First-principles data

crystal	space group	system	experiment	method	remark	result
Mg4ZnSe5	R3m	-	-	HSE06	-	lowest zone-center optical phonon frequency (negative if imaginary) 34.30 cm^-1
Mg3Mn3Se4Te2	P3m1	(0001)-plane biaxial strain: +3%, cell clamped out of plane	-	r2SCAN	not the ground state; without LO-TO splitting	top zone-centre optical mode 292 cm^-1
ordered Cd0.25Zn0.75Se0.5Te0.5	Pm	under biaxial strain of -2.4% in the (010) plane	-	r2SCAN	-	elastic strain energy 9.674 meV/atom; mean in-plane stress (negative in compression) -2.398 GPa
MgHg2Zn3Te6	P3m1	-	-	PET-OMAD-S+D3(BJ) (machine-learned potential)	-	enthalpy of formation -0.27 eV/atom
CaZnOSe	P63mc	-	-	SevenNet-0+D3(BJ) (machine-learned potential)	-	atomic volume 18.5 Å³ per atom
NbNiCuAl	P-6m2	-	-	SevenNet-l3i5 (machine-learned potential)	-	atomic volume 14.2 Å³ per atom
NbCo2Cu	Fm-3m	under biaxial strain of +0.75% in the (001) plane	-	HSE06	-	atomic volume 12.2 Å³ per atom
RuB	P-6m2	under biaxial strain of +2.4% in the (11-20) plane	-	PBEsol+DMFT	-	maximum PM-phase persistent d-shell moment 0.058 μB; maximum equal-time d-shell moment 1.514 μB; quasiparticle mass renormalisation 1.140
wurtzite CdO	P63mc	started as Cmc21	-	HSE12s	doubtful: it includes the strain energy of another functional's geometry	relative energy vs. the wurtzite polymorph 0.010 meV/atom
ordered Li0.5Na0.5AlS2	I-4	-	-	PBE0	-	theoretical band gap 5.56 eV
LiScNiGe	F-43m	-	-	WC	without LO-TO splitting	top zone-centre optical mode 447 cm^-1
Ti4AuCu	P4/mmm	-	-	LDA	doubtful: it includes the strain energy of another functional's geometry	enthalpy of formation -0.24 eV/atom
HfSnS2Te2	P3m1	+3% strain applied along the [11-20] axis	-	rVV10	-	lowest zone-center optical phonon frequency (negative if imaginary) 12.72 cm^-1
Be3CdSe2Te2	C2	-	-	WC	doubtful	electron band mass 0.43 mₑ
PtLiZn	I4mm	-	-	r2SCAN	-	atomic volume 13.3 Å³ per atom
Al2GeSe	I-42d	under biaxial strain of +3% in the (001) plane	-	EV93	-	mean clamped-ion dielectric constant 9.786; orientationally averaged refractive index in the long-wavelength limit 3.128
SrNi2Cu3	P6/mmm	-	-	PBEsol	-	Voigt–Reuss–Hill shear modulus 51.11 GPa; E_Hill 133.2 GPa; single-crystal elastic constant C11 156.2 GPa; single-crystal elastic constant C12 79.48 GPa; single-crystal elastic constant C13 83.71 GPa; single-crystal elastic constant C33 222.8 GPa
AuBiS2	R-3m	+1.5% biaxial strain in the (0001) plane	-	HSE06	-	theoretical minimum direct energy gap 2.213 eV; elastic strain energy 2.145 meV/atom; mean in-plane stress (negative in compression) 0.787 GPa
TeO3	R-3c	-1.6% biaxial strain in the (10-10) plane	unstrained TeO3 (VF3-type rhombohedral (phase I, beta-TeO3), R-3c): band gap 3.25 eV (powder)	HSE06	-	theoretical band gap 3.16 eV
Pb3CdTe4	Pmmm	-2% biaxial strain in the (001) plane	-	HISS+SOC	doubtful	elastic strain energy 7.453 meV/atom
Mo2AuC	P63/mmc	lattice parameters set to Nb2AuC values	-	r2SCAN	-	avg. NN distance rNN 2.343 Å; average Mo-site bond length (3 nearest neighbors) 2.127 Å
ordered Sr1.5Ca1.5Ga2As4	C2	-	-	HSE06	-	enthalpy of formation -0.98 eV/atom
NbNi	P21/m	lattice parameters set to MoNi values	-	PBEsol	-	e-ph coupling constant 0.660; conduction-electron mean free path at room temperature 3.542 nm
Mo3AlCN	P-3m1	-	-	SCAN+rVV10	doubtful: it includes the strain energy of another functional's geometry	enthalpy of formation -0.10 eV/atom
B5N2P2As	Imm2	-	-	r2SCAN	doubtful	εs 12.2
monoclinic WO3	P21/c	-	-	HSE06	doubtful; without LO-TO splitting	top zone-centre optical mode 1115 cm^-1
InB3N4	Cm	-	-	r2SCAN	-	electron band mass 0.39 mₑ
Mg3S2Se	Immm	-	-	evGW0@r2SCAN	-	theoretical minimum direct energy gap 3.921 eV
Cu2GeTe3	Imm2	-1% biaxial strain in the (010) plane	-	r2SCAN	-	longest Cu bond length in the first coordination shell 2.558 Å; (010) out-of-plane strain 0.725 %
half-Heusler TiIrSb	-	-	-	PBEsol	-	εs 25.9
Pb3GeO6	R-3	-	-	TPSS	-	theoretical band gap 0.54 eV
SbAsO4	I41/a	-	SbAsO4 (P21/m): volume 14.65 Å³/atom (diffraction)	PBEsol	-	atomic volume 12.1 Å³ per atom